According to PET-OMAD-S (machine-learned potential), monoclinic LiCu2SbS4 [Pc, monoclinic] has a ΔEf of -0.4 eV per atom.
At the HSE06 level, Co3RhCu4Al8 [Imm2] (remark: doubtful: it includes the strain energy of another functional's geometry) shows a ΔEf of -0.4 eV per atom.
According to PBEsol, orthorhombic TlF3 (thallium(III) fluoride) [Pnma, orthorhombic] has a ΔEf of -1.8 eV per atom. Experimentally, it has a formation enthalpy of -573.2 kJ/mol, or -1.485 eV/atom (298 K).
According to PET-OMat-S (machine-learned potential), monoclinic Co3NiSe7S [Cm, monoclinic] (remark: doubtful: it includes the strain energy of another functional's geometry) has a ΔEf of -0.3 eV per atom.
At the SCAN+rVV10 level, monoclinic CsTlI4 [P21/c, monoclinic] shows a ΔEf of -1.1 eV per atom.
According to r2SCAN+D3(BJ), orthorhombic CaLa2Zn [Immm, orthorhombic] has a ΔEf of -0.1 eV per atom.
According to PBEsol, orthorhombic ordered Sb2Se1.5Te1.5 [Immm, orthorhombic] has a ΔEf of 0.0 eV per atom.
According to HSE06, orthorhombic ordered In0.2Ga0.8Sb [Imm2, orthorhombic] (remark: doubtful: it includes the strain energy of another functional's geometry) has a ΔEf of -0.2 eV per atom.
According to r2SCAN, hexagonal Y3AuZn2Al3 [P-62m, hexagonal] has a ΔEf of -0.7 eV per atom.
According to r2SCAN, wolframite-type scandium niobate has a ΔEf of -3.4 eV per atom.
According to SevenNet-0 (machine-learned potential), Ba2YO3F [P4/nmm] has a ΔEf of -3.2 eV per atom.
At the HSE06 level, monoclinic ordered Ru3Al2Si0.5Ge0.5 [C2/m, monoclinic] (remark: doubtful: it includes the strain energy of another functional's geometry) shows a ΔEf of -0.8 eV per atom.
According to r2SCAN, Co5RuGe2Si [Amm2] has a ΔEf of -0.1 eV per atom.
At the TM level, orthorhombic Ca2Zn3 [Immm, orthorhombic] (remark: doubtful: it includes the strain energy of another functional's geometry) shows a ΔEf of -0.2 eV per atom.
At the MACE-MPA-0 (machine-learned potential) level, trigonal Ru3Rh2Co5 [P3m1, trigonal] shows a ΔEf of 0.1 eV per atom.
At the MACE-MPA-0 (machine-learned potential) level, hexagonal FePt3 [P63/mmc, hexagonal] shows a ΔEf of -0.2 eV per atom. As measured, FePt3 (Pm-3m) has a formation enthalpy of -82.6 kJ/mol (give or take 0.024).
According to PET-OMat-S (machine-learned potential), triclinic Ta3WCo6 [P1, triclinic] has a ΔEf of -0.1 eV per atom.
At the rev-vdW-DF2 level, Ti2Co2Pd [P4/mbm] (remark: doubtful: it includes the strain energy of another functional's geometry) shows a ΔEf of -0.4 eV per atom.
At the r2SCAN+rVV10 level, orthorhombic Ge7C [Pmm2, orthorhombic] (remark: doubtful: it includes the strain energy of another functional's geometry) shows a ΔEf of 0.3 eV per atom.
According to PBEsol+D3(BJ), Sn2BiSbSe6 [R3] has a ΔEf of -0.3 eV per atom.
According to HSE06, Zr2FeSi2 [C2/m] (remark: doubtful: it includes the strain energy of another functional's geometry) has a ΔEf of -0.7 eV per atom.
At the r2SCAN level, trigonal LaCoPoO6 [P312, trigonal] shows a ΔEf of -1.8 eV per atom.
According to SevenNet-0 (machine-learned potential), monoclinic NbTe3 [P21/m, monoclinic] (remark: doubtful: it includes the strain energy of another functional's geometry) has a ΔEf of -0.4 eV per atom.
According to vdW-DF-C09, tetragonal Ni8Sb [I4/mmm, tetragonal] (remark: doubtful: it includes the strain energy of another functional's geometry) has a ΔEf of 0.0 eV per atom.
At the PBEsol level, orthorhombic Nb3W3Mo2 [Immm, orthorhombic] shows a ΔEf of -0.1 eV per atom.
According to r2SCAN, orthorhombic Ta2NbC3 [Cmcm, orthorhombic] has a ΔEf of -0.7 eV per atom.
According to HSE06, tetragonal Ti2Co [I4/mmm, tetragonal] (remark: doubtful: it includes the strain energy of another functional's geometry) has a ΔEf of -0.3 eV per atom.
At the r2SCAN level, rhombohedral Mn3C2 [R-3c, rhombohedral] (remark: doubtful: two programs disagree under PBEsol) shows a ΔEf of -0.1 eV per atom.
According to r2SCAN+rVV10, monoclinic ordered Zr0.5Ti0.5Te0.5SeS0.5 [P2/m, monoclinic] (remark: doubtful: it includes the strain energy of another functional's geometry) has a ΔEf of -1.4 eV per atom.
At the PBEsol level, orthorhombic SrNiIn4 [Cmcm, orthorhombic] shows a ΔEf of -0.4 eV per atom.
According to PET-MAD-S 1.6+D3(BJ) (machine-learned potential), monoclinic ZrCl2Br2 [P2/c, monoclinic] has a ΔEf of -2.0 eV per atom.
At the r2SCAN level, hexagonal BaAl3GaO7 [P63, hexagonal] shows a ΔEf of -3.1 eV per atom.